Simulation summary

Q: What does DFT (r2SCAN) give for BrEu2H3 (space group P-3m1)?
A: The computed band gap is 0.2 eV.

Q: What does PET-OMat-S (machine-learned potential) give for uranium technetium carbide (UTcC2) (space group Pnma)?
A: The volume is 12 Å³/atom.

Q: What does SOGGA give for Cu2HgSnTe4 (space group I-42m) (-2.4% uniaxial strain along [001])?
A: The computed band gap is 0.0 eV.

Task: estimate the DFT (r2SCAN) result for intermetallic Mg3Lu4Ga (space group P4/mmm).
Answer: reflectance at 589 nm 59.42 %, refractive index at 589 nm 2.229, extinction coefficient at 589 nm 3.398, refractive index at 193 nm 1.360 and extinction coefficient at 193 nm 1.879

Q: What does hybrid DFT (HSE06) give for manganese disulphide (MnS2) (space group P-3m1) ((0001)-plane biaxial strain: +3.6%, cell clamped out of plane)?
A: The computed band gap is 0.0 eV.
As measured, unstrained MnS2 (Pa-3) has a band gap of 2.0 eV (approximate value quoted from Zhou et al.).

Task: estimate the DFT (PBEsol) result for InGa5B2Sb8 (space group R3m).
Answer: volume 27 Å³/atom

Q: What does DFT (r2SCAN) give for ordered LaTa0.5Nb0.5O4 (space group Pnc2) (external pressure of 12 GPa)?
A: The density is 6.986 g/cm³, the mean distance to the nearest neighbour is 1.958 Å and the mean distance from the La site to its 6 nearest neighbours is 2.407 Å.

Task: estimate the TM result for L12 FePd3 (space group Pm-3m).
Answer: density of states within about 0.2 eV of the Fermi level 0.786 states/eV per atom, mean Fermi velocity 3.279 10⁵ m/s, spin polarisation near the Fermi level -48.89 % and largest spin moment on one atom 3.308 μB
Experiment gives it an ordered moment of 3 μB (for Fe, a preliminary value, reduced to 0 K, by neutron diffraction, on an ordered as-cast sample).

Q: What does DFT (PBEsol) give for magnesium tungsten oxide (MgW2O6) (space group P-31m)?
A: The computed band gap is 0.0 eV.

Q: What does r2SCAN+rVV10 give for C6H14F2N2O10Sn2 (space group P-1) (external pressure of 2 GPa)?
A: The lattice constant a is 5.894 Å, the lattice constant b is 7.260 Å, the lattice constant c is 7.841 Å, the density is 2.898 g/cm³, the mean distance to the nearest neighbour is 1.198 Å and the shortest distance from O to its first shell of neighbours is 0.966 Å.
Experiment gives C6H14F2N2O10Sn2 (P-1) a = 6.045, b = 7.704, c = 8.025 Å (crystal structure determination, on the paper's own axes).

Q: What does DFT-LDA give for Ti3NbSi2 (space group Fmm2) (remark: doubtful: it includes the strain energy of another functional's geometry)?
A: The formation energy is -0.7 eV/atom.

Q: What does DFT (r2SCAN) give for beryllium manganese oxide (BeMnO2) (space group I-42d) (in the BeCdO2 lattice)?
A: The elastic constant C44 is 91.65 GPa, the largest spin moment on one atom is 4.495 μB, the Poisson's ratio (Hill average) is 0.268, the longitudinal speed of sound in a polycrystal is 7.141 km/s, the transverse speed of sound in a polycrystal is 4.018 km/s and the elastic Debye temperature is 608.9 K.

Task: estimate the DFT (r2SCAN) result for LaPdZn (space group Pnma).
Answer: density of states within about 0.4 eV of the Fermi level 0.631 states/eV per atom

Q: What does DFT (r2SCAN) give for beryllium mercury sulfide (BeHg3S4) (space group P-43m)?
A: The volume is 23 Å³/atom.

Task: estimate the SevenNet-0 (machine-learned potential) result for intermetallic AgCu3Al6 (space group P3m1).
Answer: elastic constant C44 17.90 GPa, Poisson's ratio (Hill average) 0.444, longitudinal speed of sound in a polycrystal 4.838 km/s, transverse speed of sound in a polycrystal 1.530 km/s and elastic Debye temperature 206.9 K

Task: estimate the rev-vdW-DF2 result for AsTe2 (space group C2/m).
Answer: volume 31 Å³/atom

Q: What does optB88-vdW give for ruthenia (RuO2) (space group P42/mnm) ((001) in-plane biaxial strain of -2%)?
A: The volume is 10 Å³/atom.
In the lab, unstrained RuO2 (P42/mnm) shows a volume of 10.45 Å³/atom (diffraction).

Task: estimate the GLLB-SC result for chalcopyrite copper thiogallate (ε_[110] = -1%, uniaxial).
Answer: mean electron effective mass 0.18 m_e
As measured, unstrained CuGaS2 (I-42d) has an electron mass of 0.13 m_e (phase-shift-difference).

Task: estimate the DFT (PBEsol) result for ε1-Cu3Ge (space group Pmmn) (+1.6% uniaxial strain along [010]).
Answer: volume 12 Å³/atom

Q: What does DFT-LDA give for Pt4MgGa5 (space group Cm) (+2% uniaxial strain along [001])?
A: The density of states within about 0.2 eV of the Fermi level is 0.272 states/eV per atom.

Task: estimate the hybrid DFT (HSE06) result for ordered MgHf0.5Ti0.5N2 (space group P-1) (P-1 ordering) (remark: doubtful: the cells may differ in a second way, such as a distortion that only some of them made, so their differences needn't come from the stated change).
Answer: energy relative to the P2/m order -4.541 meV/atom

Q: What does DFT (r2SCAN) give for Ca3In2O5Se (space group P4/mmm) (remark: doubtful: the cell is unstable against strain in DFT)?
A: The elastic constant C11 is 152.8 GPa, the elastic constant C12 is 141.6 GPa, the elastic constant C13 is 55.34 GPa, the elastic constant C33 is 113.2 GPa and the elastic constant C44 is -1.70 GPa.

Task: estimate the r2SCAN0 result for As3H4MnNS6 (space group R3) ((0001) in-plane biaxial strain of +0.75%).
Answer: computed band gap 4.0 eV
Experiment gives unstrained As3H4MnNS6 (R3) a band gap of 2.08 eV (optical absorption edge).

Task: estimate the EAM (force field) result for TiAg (space group Pm-3m).
Answer: energy relative to the P4/mmm structure 50.08 meV/atom